We ran DFT (PBEsol) on MgRh3 in Imm2, No. 44 and found that its volumetric mass density is 9.92 g cm⁻³, its energy above the lowest-energy combination of other phases is -21 meV atom⁻¹ and its DOS at the Fermi level is 0.62 per eV per atom.
When TaMo2O6 in P42nm is calculated with r²SCAN+U, the mean atomic volume is 11.8 Å^3/atom.
When L12 FePt3 in Pm-3m is calculated with r2SCAN meta-GGA, the E_f is -0.30 eV per atom. Experimentally, it has a formation enthalpy of -82.6 kJ/mol (give or take 0.024).
When LaLiSe2 in P2_1/c, No. 14 is calculated with r2SCAN meta-GGA, the shear modulus is 28 GPa and the Young's modulus is 71 GPa.
When AlCu2GaSe4 in I-4, No. 82 is calculated with DD-r²SCANH with spin-orbit coupling, the Eg^dir − Eg (DD-r2SCANH) is 0.00 eV.
When BiCaCl6K in P-31c, No. 163 is calculated with HSEsol, the computed direct band gap is 5.25 eV, the volumetric mass density is 2.88 g cm⁻³ and the energy above the lowest-energy combination of other phases is -2 meV atom⁻¹.
We ran r2SCAN meta-GGA on the (111) surface of Sc2CuGa3 in Pmm2 and found that its specific surface energy is 1.22 J/m^2.
When the (11-20) face of AuIn2Pd in P-3m1, No. 164 is calculated with RPBE, the work function Φ is 4.02 eV.
When LaPdIn5 in P4/mmm is calculated with r²SCAN+rVV10, the shear modulus is 34 GPa and the Young's modulus is 88 GPa.
When rhombohedral LaOF in R-3m is calculated with r²SCAN+rVV10, the volumetric mass density is 6.10 g cm⁻³, the energy above the lowest-energy combination of other phases is -54 meV atom⁻¹ and the cohesion energy is 6.86 eV per atom. Experiment gives LaOF (phase not stated) a density of 6.02 g/cm³.
We ran r²SCAN, without spin-orbit coupling, over all directions on low-pressure magnesium boronitride and found that its electron band mass is 0.36 m_e.
When the (010) surface of CdZn4Te4Se in Imm2 is calculated with r²SCAN+rVV10, the electron affinity Eea calculated with a semilocal XC functional is 3.90 eV and the semilocal ionization energy is 5.45 eV.
When InRbSb in C2/m, No. 12 is calculated with r²SCAN+rVV10, the E_f is -0.51 eV per atom.
When CSc4Sn2 in I4/mmm, No. 139 is calculated with r2SCAN meta-GGA, the volumetric mass density is 4.81 g cm⁻³, the energy above the lowest-energy combination of other phases is -15 meV atom⁻¹, the cohesion energy is 5.18 eV per atom and the DOS at the Fermi level is 0.07 per eV per atom.
When a neutral N vacancy in Ta4N5 in I4/m is calculated with r2SCAN meta-GGA, the change in total supercell magnetisation on introducing a vacancy is 0.00 Bohr magnetons.
When rock-salt ScSe in Fm-3m is calculated with r²SCAN+rVV10, the shear modulus is 47 GPa and the Young's modulus is 120 GPa.
We ran HSE06 hybrid DFT on Ge7PdTe16 in I-4, No. 82 and found that its computed energy band gap is 0.00 eV.
We ran r²SCAN+rVV10 on the (10-1) face of AlI6Sb in P2_1/m, No. 11 (remark: perhaps lowered by a distortion) and found that its specific surface energy is 0.07 J/m^2.
When O3ScV in Ibca, No. 73 is calculated with HSE06 hybrid DFT, the mean atomic volume is 11.1 Å^3/atom.
When the (101) face of Al4W11 in P-1, No. 2 is calculated with r2SCAN meta-GGA, the specific surface energy is 3.08 J/m^2.
We ran r²SCAN+rVV10 on GdSbTe3 in R3m and found that its E_f is -0.85 eV per atom.
When the (10-10) face of AlCdLa3S7 in P6_3, No. 173 is calculated with r2SCAN meta-GGA, the ionisation energy is 5.33 eV.
We ran r2SCAN meta-GGA on the (100) face of antiperovskite OPbSr3 in Pm-3m, No. 221 and found that its r2SCAN energy change on adsorption of NH3 without dissociation is -0.61 eV.
When HgLu2Ni2 in Cmmm, No. 65 is calculated with r2SCAN meta-GGA, the volumetric mass density is 11.81 g cm⁻³, the energy above the lowest-energy combination of other phases is -13 meV atom⁻¹, the cohesion energy is 4.16 eV per atom and the DOS at the Fermi level is 0.60 per eV per atom.
We ran r2SCAN meta-GGA on Zr7Pd3 in P63mc and found that its B0 is 87 GPa.
We ran r2SCAN meta-GGA on NaZn11 in I4_1/amd, No. 141 and found that its magnetic moment per atom is 0.00 μB per atom.
When ordered Mg0.75Zn0.25Te in P-43m, No. 215 is calculated with HSE06 hybrid DFT, the computed direct band gap is 2.82 eV.
When Ba5Y8Mn4O21 in I4/m is calculated with r²SCAN+U, the shear modulus is 61 GPa and the Young's modulus is 156 GPa.
We ran the study of a defect in HSE06 (with r²SCAN's lattice and size correction) on interstitial N in BeZnSi2P4 in I-4 and found that its HSE06 donor charge transition level below the conduction band minimum is 0.91 eV, its HSE06 defect acceptor level above the VBM is 1.15 eV and its HSE06 trap depth of the deepest defect level, relative to the nearest band edge is 0.91 eV.
When Ga2Mn in P4/mmm, No. 123 (double counting: fixed, kelvin: 600) is calculated with r²SCAN+DMFT at 600 K with a fixed double counting, the magnetic-ion character at the poorer band edge in DMFT, set to 0 if gapless or if a wide band determines the gap is 0.00 %.
We ran r²SCAN+rVV10 on the (110) face of Bi24S48Sb7Zr in P1, No. 1 and found that its specific surface energy is 0.39 J/m^2.
We ran HSE06+D3 on O32Se15Zr in Cm, No. 8 and found that its E_f is -0.81 eV per atom.